DFT results

compound	space group	system	functional	remark	result	observed
ordered Ga0.8Al0.2Sb	R3m, rhombohedral	-	LDA	doubtful: it includes the strain energy of another functional's geometry	formation enthalpy -0.1 eV per atom	-
L10 AuCu	P4/mmm, tetragonal	under uniaxial strain of +2% in the [110] direction	GGA-PBEsol	without LO-TO splitting	maximum zone-center phonon frequency (no LO-TO splitting) 203 cm^-1	-
L12 YAl3	Pm-3m	-	vdW-DF-cx	-	volume per atom 19 Å3/atom	-
CoNiAgAl	Pmm2, orthorhombic	-	GGA-PBEsol	without LO-TO splitting	maximum zone-center phonon frequency (no LO-TO splitting) 318 cm^-1	-
AlGa4P4Sb	R3m	-	HSE	doubtful: it includes the strain energy of another functional's geometry	formation enthalpy -0.4 eV per atom	-
ordered RbSe0.75S0.25	P3m1, trigonal	-	GGA-PBEsol	-	minimum optical phonon frequency ω_min at the Γ point (imaginary modes negative) 37.64 cm^-1	-
HfSi3C4	R3m, rhombohedral	-	HSE	-	calculated min. direct gap 2.162 eV; hole effective mass (harmonic mean over directions) 0.627 mₑ	-
Ba2Ni2In	R-3m, rhombohedral	under 4 GPa	MGGAC	-	electronic DOS in a window of about ±0.2 eV centered on the Fermi energy 1.048 states/eV per atom	-
KMg4PAs2	P4/mmm, tetragonal	-	optPBE-vdW	-	electron effective mass m* 0.41 mₑ	-
CaMgBiI	R-3m, rhombohedral	-	rVV10	-	hole effective mass (harmonic mean over directions) 0.288 mₑ; modulus of rigidity (Hill average) 12.94 GPa; Young's modulus E in the Hill approximation 32.85 GPa; elastic stiffness c11 50.21 GPa; elastic stiffness c12 19.23 GPa	-
Cu2HfBr6	R-3, rhombohedral	-	SevenNet-0 (machine-learned potential)	-	modulus of rigidity (Hill average) 3.67 GPa; Young's modulus E in the Hill approximation 9.42 GPa; elastic stiffness c11 18.20 GPa; elastic stiffness c12 6.58 GPa; elastic stiffness c13 3.57 GPa; elastic stiffness c33 8.04 GPa	-
Mg4La2AlInO2	I4/mmm	-	r²SCAN	-	volume per atom 21 Å3/atom	-
Ru2Ga3	I4/mmm, tetragonal	under uniaxial strain of -0.75% in the [100] direction	r²SCAN	without LO-TO splitting	maximum zone-center phonon frequency (no LO-TO splitting) 240 cm^-1	-
AlScCu2O2Te2	P4mm	-	TASK	-	electronic DOS in a window of about ±0.2 eV centered on the Fermi energy 0.140 states/eV per atom	-
ordered In0.8Ga0.2P	I-4, tetragonal	-	r²SCAN	-	hole effective mass (harmonic mean over directions) 0.181 mₑ	-
GaAl4As3P2	R3m, rhombohedral	-	HSE	-	electron effective mass m* 0.32 mₑ	-
GeBiTe3	R-3, rhombohedral	under uniaxial strain of +4.5% in the [1-100] direction	rVV10	-	calculated bandgap energy 0.0 eV	-
hexagonal MgB2	-	under uniaxial strain of +3% in the [11-20] direction	LDA	-	volume per atom 9 Å3/atom	unstrained MgB2 (P6/mmm): volume = 9.68 Å³/atom (diffraction)
VCrB2	Amm2, orthorhombic	under 2.5 GPa	HSE12s	-	electronic DOS in a window of about ±0.2 eV centered on the Fermi energy 0.318 states/eV per atom; mean carrier speed at the Fermi energy 5.120 10⁵ m/s	-
Ti3In	I4/mmm	+2% uniaxial strain along [001], other dimensions held	MACE-MPA-0 (machine-learned potential)	-	minimum optical phonon frequency ω_min at the Γ point (imaginary modes negative) 116.0 cm^-1	-
SrO2	Cmcm, orthorhombic	-	LDA+SOC	-	minimum optical phonon frequency ω_min at the Γ point (imaginary modes negative) 115.3 cm^-1	-
Cd2HgS2Se	Cm	-	HSE	-	calculated bandgap energy 1.2 eV	-
VNbC2	Pmm2, orthorhombic	-	r²SCAN+rVV10	-	formation enthalpy -0.2 eV per atom	-
Sc2AlN3	Immm	at 6 GPa	HSE	-	calculated bandgap energy 1.5 eV	-